Calculated properties

Calculations on ZnAlPSe (R3m) with r2SCAN meta-GGA yield a lattice constant a of 3.924 Å, a c lattice constant of 19.34 Å, a density of 3.909 g cm⁻³ and a mean distance to the closest neighbouring atom of 2.371 Å.
Calculations on In4AsSb3 (Pmm2, #25) (-2% biaxial strain parallel to (001)) with r2SCAN meta-GGA yield a lattice constant a of 4.467 Å, a b-axis lattice constant of 8.954 Å, a c lattice constant of 6.567 Å, a density of 5.686 g cm⁻³, a mean distance to the closest neighbouring atom of 2.731 Å and a shortest center-to-vertex distance in the Sb coordination polyhedron of 2.798 Å.
With DFT (PBEsol), we obtain for Cu2CoSnSe4 (I-42m) a lattice constant a of 5.605 Å, a c lattice constant of 11.07 Å, a density of 5.927 g cm⁻³ and a mean distance to the closest neighbouring atom of 2.368 Å. As measured, it has a = 5.677, c = 11.332 Å (stannite, powder XRD) and a density of 5.6699 g/cm³ (tetragonal, calculated from X-ray cell).
With r2SCAN meta-GGA, we obtain for AlGaN2 (P4/nmm, #129) (+0.8% biaxial strain parallel to (001)) a lattice constant a of 2.944 Å, a c lattice constant of 8.230 Å, a density of 5.806 g cm⁻³, a mean distance to the closest neighbouring atom of 2.019 Å, a shortest center-to-vertex distance in the N coordination polyhedron of 1.983 Å and a longest center-to-vertex distance in the N coordination polyhedron of 2.138 Å.
Calculations on Ta2Ba2O7 (Imma, #74) with r2SCAN meta-GGA yield a lattice constant a of 7.647 Å, a b-axis lattice constant of 10.70 Å, a c lattice constant of 7.972 Å, a density of 7.624 g cm⁻³, a mean distance to the closest neighbouring atom of 2.081 Å and a shortest center-to-vertex distance in the Ta coordination polyhedron of 1.933 Å.
With r2SCAN meta-GGA, we obtain for RbICl2 (P63/mmc, #194) a lattice constant a of 5.322 Å, a c lattice constant of 15.35 Å, a density of 2.499 g cm⁻³ and a mean distance to the closest neighbouring atom of 2.760 Å.
With r2SCAN meta-GGA, we obtain for YLiS2 (I41/amd, #141) (+1.6% biaxial strain parallel to (001)) a lattice constant a of 5.517 Å, a c lattice constant of 11.05 Å, a density of 3.160 g cm⁻³, a mean distance to the closest neighbouring atom of 2.723 Å, a shortest center-to-vertex distance in the Li coordination polyhedron of 2.759 Å and a longest center-to-vertex distance in the Li coordination polyhedron of 2.813 Å.
With r2SCAN meta-GGA, we obtain for thortveitite (Sc2Si2O7) (C2/m, #12) (-1.5% biaxial strain parallel to (100)) a lattice constant a of 6.576 Å, a b-axis lattice constant of 8.372 Å, a c lattice constant of 4.618 Å, a density of 3.448 g cm⁻³, a mean distance to the closest neighbouring atom of 1.703 Å and a shortest center-to-vertex distance in the O coordination polyhedron of 1.611 Å. When Sc2Si2O7 (C2/m) is measured, a = 6.505, b = 8.501, c = 4.68 Å (295 K, powder X-ray diffraction, on the paper's own axes). When unstrained Sc2Si2O7 (C2/m) is measured, the density is 3.39 g/cm³.
With r2SCAN meta-GGA, we obtain for ZnNiPtZr (I-4m2, #119) a lattice constant a of 4.426 Å, a c lattice constant of 6.260 Å, a density of 11.12 g cm⁻³ and a mean distance to the closest neighbouring atom of 2.710 Å.
Calculations on ZnHgSe2 (Pmn21, #31) with r2SCAN meta-GGA yield a lattice constant a of 4.161 Å, a b-axis lattice constant of 8.397 Å, a c lattice constant of 5.919 Å, a density of 6.808 g cm⁻³ and a mean distance to the closest neighbouring atom of 2.501 Å.
With r2SCAN meta-GGA, we obtain for In4SSe (C2/m, #12) (-1% biaxial strain parallel to (001)) a lattice constant a of 12.97 Å, a b-axis lattice constant of 4.042 Å, a c lattice constant of 7.127 Å, a density of 5.989 g cm⁻³, a mean distance to the closest neighbouring atom of 2.859 Å and a shortest center-to-vertex distance in the Se coordination polyhedron of 2.920 Å.
With DFT (PBEsol), we obtain for cubic GaMn3 (Fm-3m, #225) a lattice constant a of 5.703 Å, a density of 8.399 g cm⁻³ and a mean distance to the closest neighbouring atom of 2.469 Å. In experiments on GaMn3 (D0_3, Fm-3m), a = 5.91 Å (cubic, out-of-plane parameter, film on V (001)). In experiments on GaMn3 (tetragonal, I4/mmm), the density is 7.184 g/cm³ (300 K, from X-ray cell).
With HSE06 hybrid DFT, we obtain for SnPb4Te5 (Immm, #71) a lattice constant a of 4.586 Å, a b-axis lattice constant of 6.486 Å, a c lattice constant of 22.94 Å, a density of 7.717 g cm⁻³ and a mean distance to the closest neighbouring atom of 3.228 Å.
With r2SCAN meta-GGA, we obtain for Cd3BeMg2Te6 (P3m1, #156) a lattice constant a of 4.508 Å, a c lattice constant of 22.30 Å, a density of 4.910 g cm⁻³ and a mean distance to the closest neighbouring atom of 2.728 Å.
Calculations on SnCd2Cs2Te4 (C2/m, #12) (ε_[100] = -3%, uniaxial) with r2SCAN meta-GGA yield a lattice constant a of 16.89 Å, a b-axis lattice constant of 4.746 Å, a c lattice constant of 9.029 Å, a density of 5.399 g cm⁻³, a mean distance to the closest neighbouring atom of 3.106 Å and a shortest center-to-vertex distance in the Te coordination polyhedron of 2.767 Å.
With r2SCAN+D3(BJ), we obtain for Al4Ga4TeSe7 (P3m1, #156) (ε_[11-20] = +1%, uniaxial) a lattice constant a of 3.792 Å, a c lattice constant of 32.62 Å, a density of 4.335 g cm⁻³, a mean distance to the closest neighbouring atom of 2.463 Å, a shortest center-to-vertex distance in the Ga coordination polyhedron of 2.420 Å and a longest center-to-vertex distance in the Ga coordination polyhedron of 2.591 Å.
Calculations on fluorite-type SrCl2 (Fm-3m, #225) with r2SCAN meta-GGA yield a lattice constant a of 6.994 Å, a density of 3.078 g cm⁻³, a mean distance to the closest neighbouring atom of 3.028 Å and a mean separation ⟨d⟩ between chlorine and its 4 closest neighbors of 3.028 Å. Experiment gives it a = 6.99 Å (CaF2 type) and a density of 3.052 g/cm³ (fluorite, 300 K, X-ray density).
Calculations on Cu2GeS3 (Imm2) with r2SCAN meta-GGA yield a lattice constant a of 3.748 Å, a b-axis lattice constant of 11.10 Å, a c lattice constant of 5.277 Å, a density of 4.474 g cm⁻³, a mean distance to the closest neighbouring atom of 2.247 Å and a mean separation ⟨d⟩ between germanium and its 4 closest neighbors of 2.285 Å. Measurements on Cu2GeS3 (ZnS type) find a density of 4.36 g/cm³ (directly measured, not X-ray).
Calculations on NbMo2Se2Te4 (P3m1) (at 1.5 GPa) with r2SCAN+rVV10 yield a lattice constant a of 3.491 Å, a c lattice constant of 20.65 Å, a density of 7.262 g cm⁻³, a mean distance to the closest neighbouring atom of 2.672 Å, a shortest center-to-vertex distance in the Mo coordination polyhedron of 2.703 Å and a longest center-to-vertex distance in the Mo coordination polyhedron of 2.711 Å.
With r2SCAN meta-GGA, we obtain for chalcopyrite-type CuPN2 (ε_[110] = +2.25%, uniaxial) a lattice constant a of 4.508 Å, a c lattice constant of 7.590 Å, a density of 5.278 g cm⁻³, a mean distance to the closest neighbouring atom of 1.756 Å, a shortest center-to-vertex distance in the P coordination polyhedron of 1.644 Å and a longest center-to-vertex distance in the P coordination polyhedron of 1.647 Å. As measured, unstrained CuPN2 (I-42d) has a = 4.503, c = 7.616 Å (powder X-ray diffraction).
With DFT (PBEsol), we obtain for In3As2Sb (I-4m2, #119) a lattice constant a of 4.417 Å, a c lattice constant of 18.64 Å, a density of 5.627 g cm⁻³ and a mean distance to the closest neighbouring atom of 2.680 Å.
Calculations on TaS2 (R-3m, #166) with r2SCAN+D3(BJ) yield a lattice constant a of 3.362 Å, a c lattice constant of 18.13 Å, a density of 6.879 g cm⁻³, a mean distance to the closest neighbouring atom of 2.464 Å, a shortest center-to-vertex distance in the S coordination polyhedron of 2.464 Å and a longest center-to-vertex distance in the S coordination polyhedron of 2.464 Å. As measured, TaS2 (phase not stated) has a density of 6.86 g/cm³.
With r2SCAN meta-GGA, we obtain for ZnWO4 (P2/c) a lattice constant a of 4.674 Å, a b-axis lattice constant of 5.725 Å, a c lattice constant of 4.913 Å, a density of 7.913 g cm⁻³, a mean distance to the closest neighbouring atom of 1.868 Å and a conventional unit-cell parameter β of 90.58 deg. Experiment gives ZnWO4 (P2/c) a = 4.68, b = 5.712, c = 4.933 Å (wolframite, powder x-ray diffraction, on the paper's own axes) and a density of 7.872 g/cm³ (sanmartinite (wolframite type), 298 K, X-ray density, X-ray diffraction).
Calculations on Ag2NaRbTe2 (P-3m1, #164) with HSE06 hybrid DFT yield a lattice constant a of 4.807 Å, a c lattice constant of 9.095 Å, a density of 5.286 g cm⁻³ and a mean distance to the closest neighbouring atom of 3.032 Å.
Calculations on CoPdO2 delafossite (-0.8% biaxial strain parallel to (10-10)) with r2SCAN meta-GGA yield a lattice constant a of 2.834 Å, a c lattice constant of 17.61 Å, a density of 8.084 g cm⁻³, a mean distance to the closest neighbouring atom of 1.910 Å, a shortest center-to-vertex distance in the O coordination polyhedron of 1.885 Å and a longest center-to-vertex distance in the O coordination polyhedron of 1.985 Å. Experimentally, unstrained CoPdO2 (3R delafossite, R-3m) has a = 2.83, c = 17.73 Å (300 K).
Calculations on monoclinic WO3 (P21/c) (+3% uniaxial strain along [010]) with DFT (PBEsol) (remark: doubtful: the cells may differ in a second way, such as a distortion that only some of them made, so their differences needn't come from the stated change) yield a lattice constant a of 7.466 Å, a c lattice constant of 10.75 Å, a shortest center-to-vertex distance in the W coordination polyhedron of 1.778 Å, a longest center-to-vertex distance in the W coordination polyhedron of 2.110 Å and a ⟨ε⊥⟩ of -0.501 %. In experiments on WO3 (monoclinic, P21/c), a = 7.297, b = 7.528, c = 7.68 Å (powder, P21/n setting, XRD Rietveld refinement, on the paper's own axes).
Calculations on VGa3O7 (R3m, #160) (+2% biaxial strain parallel to (11-20)) with r2SCAN meta-GGA yield a lattice constant a of 8.154 Å, a c lattice constant of 7.079 Å, a density of 4.643 g cm⁻³, a mean distance to the closest neighbouring atom of 1.806 Å, a shortest center-to-vertex distance in the Ga coordination polyhedron of 1.865 Å and a longest center-to-vertex distance in the Ga coordination polyhedron of 2.059 Å.
Calculations on TaNb2Rh3 (P4/mmm) with DFT (PBEsol) yield a lattice constant a of 2.833 Å, a c lattice constant of 11.47 Å, a density of 12.18 g cm⁻³ and a mean distance to the closest neighbouring atom of 2.763 Å.
Calculations on PtCoSe4 (P2/m, #10) (ε_[010] = -1.5%, uniaxial) with r2SCAN+rVV10 yield a lattice constant a of 5.038 Å, a b-axis lattice constant of 3.567 Å, a c lattice constant of 6.329 Å, a density of 8.320 g cm⁻³, a mean distance to the closest neighbouring atom of 2.392 Å and a shortest center-to-vertex distance in the Co coordination polyhedron of 2.372 Å.
With r2SCAN meta-GGA, we obtain for PNO (I212121) (+1.6% uniaxial strain along [100]) a lattice constant a of 4.517 Å, a b-axis lattice constant of 4.799 Å, a c lattice constant of 6.979 Å, a density of 2.678 g cm⁻³, a mean distance to the closest neighbouring atom of 1.574 Å and a shortest center-to-vertex distance in the P coordination polyhedron of 1.563 Å.
Calculations on InGaP2 (P3m1) (-0.75% uniaxial strain along [1-100]) with r2SCAN meta-GGA yield a lattice constant a of 3.981 Å, a c lattice constant of 6.627 Å, a density of 4.478 g cm⁻³, a mean distance to the closest neighbouring atom of 2.409 Å, a shortest center-to-vertex distance in the Ga coordination polyhedron of 2.361 Å and a longest center-to-vertex distance in the Ga coordination polyhedron of 2.425 Å.
Calculations on La2Mg (Cmcm, #63) (+0.5% biaxial strain parallel to (001)) with r2SCAN meta-GGA yield a lattice constant a of 3.991 Å, a b-axis lattice constant of 18.00 Å, a c lattice constant of 5.710 Å, a density of 4.891 g cm⁻³, a mean distance to the closest neighbouring atom of 3.441 Å and a shortest center-to-vertex distance in the La coordination polyhedron of 3.428 Å.